Simulation summary

w-boron nitride (P63mc) by DFT-PBE -> lowest optical phonon frequency at Γ (imaginary shown as negative) 471.7 1/cm, ⟨ε∞⟩ 4.623, polarization-averaged long-wavelength refractive index 2.150, birefringence Δn (ne − no) 0.038; vs experimental value: BN (cubic, F-43m): electronic permittivity = 4.5 (300 K); BN (hexagonal layered (hBN), P63/mmc): size of the birefringence = 0.9 (single crystal, at 250 nm, optically negative, imaging spectroscopic ellipsometry); BN (zincblende, F-43m): refractive index = 2.1 (300 K)
tetragonal spinel LiZnNbO4 (P4322) by DFT-PBE -> volume 11.4 Å³ per atom; vs experimental value: volume = 11.09 Å³/atom (diffraction)
GaSe (gallium selenide), 2D slab, ΔL/L0 = +3% along the in-plane direction orthogonal to a shortest lattice vector, other dimensions clamped by PBE+SOC -> valence band maximum below the vacuum level 5.74 eV
hcp Ni (P63/mmc) by DFT-PBE (remark: doubtful) -> net magnetic moment μ 0.61 μB per atom; vs experimental value: Ni (Fm-3m): saturation moment per atom = 0.6 μB (bulk value)